Computed values

Task: estimate the r2SCAN+D3(BJ)-ATM result for orthorhombic Rb$_3$Li$_2$I$_5$ (Immm, #71).
Answer: volume 37.8 Å³/atom

Task: estimate the rev-vdW-DF2 result for monoclinic Sn$_4$Se$_3$SC$_4$N$_4$F$_4$ (Pm, #6).
Answer: volume 20.2 Å³/atom

Task: estimate the r2SCAN+D3(BJ)-ATM result for $\mathrm{Ir_{W}}$ in wolframite-type MgWO$_4$ (P2/c, #13) (1 in 8) (remark: doubtful: it includes the strain energy of another functional's geometry).
Answer: substitution energy 7.41 eV

Q: What does HSEsol give for hexagonal Ni$_2$Si (P$\bar{6}$2m, #189) (remark: doubtful: it relaxed to a cell whose proportions differ from the given one's by over 8%)?
A: The calculated band gap is 0.00 eV.
Experiment gives Ni2Si (Pnma) a band gap of 0 eV (metallic, no gap).

Task: estimate the mBEEF result for rhombohedral K$_2$AgNiBr$_6$ (R$\bar{3}$, #148) (remark: doubtful: it includes the strain energy of another functional's geometry).
Answer: energy of formation -1.11 eV/atom

Task: estimate the r2SCAN+rVV10 result for the (110) surface of Fe5CoNi4 (P4/mmm) (7.0 Å film).
Answer: density of states within about 0.2 eV of the Fermi level 0.898 states/eV per atom, spin polarisation near the Fermi level -62.23 % and largest spin moment on one atom 3.235 μB

Q: What does PBEsol+DMFT give for $\mathrm{B_{C}}$ (next to 2 Cr, 1 Hf and 3 Ti) in triclinic HfTi$_2$CrC$_4$ (P$\bar{1}$, #2) (1 in 16)?
A: The largest lasting moment of a d shell in the paramagnet is 0.749 μB and the largest instantaneous moment of a d shell is 2.027 μB.

Q: What does vdW-DF-C09 give for a (11$\bar{2}$0)-oriented rhombohedral Rh$_3$Co$_4$ surface (R3m, #160) (6.5 Å film)?
A: The density of states within about 0.2 eV of the Fermi level is 1.470 states/eV per atom, the spin polarisation near the Fermi level is -20.79 % and the largest spin moment on one atom is 1.894 μB.

Task: estimate the rVV10 result for a nanosheet of trigonal MnSbTe (P3m1, #156) (1 layer).
Answer: net moment 0.90 μB/atom

Q: What does SevenNet-l3i5 (machine-learned potential) give for monoclinic LaBiO$_2$Se (P2$_1$/m, #11)?
A: The energy of formation is -2.04 eV/atom.

Q: What does DFT-r2SCAN give for $\mathrm{Cu_{Co}}$ in tetragonal CoPtO$_4$ (I4$_1$md, #109) (1 in 4)?
A: The lattice constant a is 6.283 Å, the lattice constant c is 6.088 Å, the mean distance from the doped site to its 6 nearest neighbours is 1.964 Å and the change in volume per atom is 3.104 %.

Task: estimate the MACE-MPA-0 (machine-learned potential) result for orthorhombic LiCdTi$_2$Al$_2$Ga$_2$ (Fmm2, #42).
Answer: transverse speed of sound in a polycrystal 3.327 km/s and elastic Debye temperature 434.9 K

Task: estimate the optB88-vdW result for tetragonal ZrTi$_2$V$_2$N$_5$ (I4/mmm, #139).
Answer: density of states within about 0.2 eV of the Fermi level 0.585 states/eV per atom

Task: estimate the PET-OMat-S (machine-learned potential) result for the (100) surface of Pt6Ni5Al (C2/m) (6.5 Å film).
Answer: surface energy 1.63 J/m2

Task: estimate the TM result for $\mathrm{V_{As}}^{×}$ (next to 2 Al and 2 In) in orthorhombic In$_3$AlAs$_2$Sb$_2$ (Pmm2, #25) (32-atom cell, from the pure elements) (remark: doubtful: it includes the strain energy of another functional's geometry).
Answer: defect formation energy 2.98 eV

Q: What does r2SCAN+D3(BJ) give for a nanosheet of monoclinic Al$_2$Te$_5$ (C2/m, #12) (3 layers)?
A: The ionization energy is 5.00 eV.

Q: What does DFT-r2SCAN give for the (001) surface of Sc3SeS2 (Immm) (5.6 Å film)?
A: The work function is 2.73 eV.

Q: What does DFT-PBEsol give for a neutral Br interstitial in Rb2PtBr2I4 (I4/mmm) (36-atom cell, from the pure elements) (remark: doubtful)?
A: The defect formation energy is 0.45 eV.

Q: What does DFT-r2SCAN give for $\mathrm{La_{Sr}}$ in orthorhombic CsSrCO$_3$F (Amm2, #38) (1 in 4)?
A: The calculated widest gap near the Fermi level is 4.954 eV and the calculated gap between filled and empty levels is 0.000 eV.

Q: What does DFT-HSE06 give for the (010) surface of InGaS2 (P21/m) (5.5 Å film)?
A: The electron affinity is 3.15 eV.

Task: estimate the r2SCAN+rVV10 result for $\mathrm{V_{Cl}}^{×}$ (site 3 of 4) in rhombohedral Li$_3$CuCl$_4$ (R3m, #160) (32-atom cell).
Answer: net spin moment of the cell 1 μB and largest spin moment on one atom 0.040 μB

Task: estimate the DFT-PBEsol result for a slab model of the (111) surface of TiAl$_3$ (about 11 Å thick, with Pt for the outermost Al).
Answer: mean distance to the nearest neighbour 2.641 Å, height between the outermost atoms 9.203 Å and distance from a replaced site to the nearest atom of the rest of the film 2.583 Å

Q: What does vdW-DF-C09 give for CaAg3Ga3 (P21/m)?
A: The density of states within about 0.4 eV of the Fermi level is 0.362 states/eV per atom.

Task: estimate the rev-vdW-DF2 result for $\mathrm{Hg_{Al}}$ (11-fold site) in delta-Al$_3$Ni$_2$ (1 in 18).
Answer: density of states within about 0.4 eV of the Fermi level 0.309 states/eV per atom

Q: What does SevenNet-0 (machine-learned potential) give for monoclinic Sc$_2$Cu$_5$NiGe (Cm, #8)?
A: The bulk modulus is 109 GPa.

Q: What does DFT-r2SCAN give for rhombohedral Sr$_3$Bi$_2$ (R$\bar{3}$, #148)?
A: The lattice constant a is 9.932 Å and the lattice constant c is 21.32 Å.

Task: estimate the DSH result for I substituting for Br in vacancy-ordered double perovskite Cs2TeBr6 (Fm-3m) (1 in 24).
Answer: calculated widest gap near the Fermi level 3.657 eV and calculated gap between filled and empty levels 3.657 eV
In the lab, undoped Cs2TeBr6 (Fm-3m) shows an optical gap of 2.2 eV (optical).

Task: estimate the DFT-r2SCAN result for Co substituting for Cu (next to 4 Ag, 4 Ni and 4 Sn) in Ni3Ag7Cu2Sn4 (Pm) (1 in 4).
Answer: density of states within about 0.4 eV of the Fermi level 0.397 states/eV per atom, spin polarisation near the Fermi level -5.21 %, net spin moment of the cell 2.132 μB and largest spin moment on one atom 1.870 μB

Q: What does DFT-PBEsol give for $\mathrm{Se_{Pb}}^{×}$ (next to 4 S and 2 Se) in tetragonal Pb$_4$SSe$_3$ (P4/mmm, #123) (32-atom cell) (remark: doubtful)?
A: The net spin moment of the cell is 0.117 μB and the largest spin moment on one atom is 0.045 μB.

Q: What does HLE17 give for monoclinic LaZn$_5$Ga$_7$ (C2, #5) (remark: doubtful)?
A: The density of states within about 0.4 eV of the Fermi level is 0.458 states/eV per atom.

Q: What does PET-OMat-S (machine-learned potential) give for tetragonal Ba$_5$AgZn$_4$ (P4/mmm, #123)?
A: The elastic constant C44 is 14.66 GPa, the Poisson's ratio (Hill average) is 0.231, the longitudinal speed of sound in a polycrystal is 2.810 km/s, the transverse speed of sound in a polycrystal is 1.661 km/s and the elastic Debye temperature is 167.3 K.

Q: What does DFT-r2SCAN give for $\mathrm{Mg_{Al}}$ (next to 3 C) in rhombohedral Al$_8$C$_3$N$_4$ (R$\bar{3}$m, #166) (1 in 24)?
A: The substitution energy is 3.07 eV.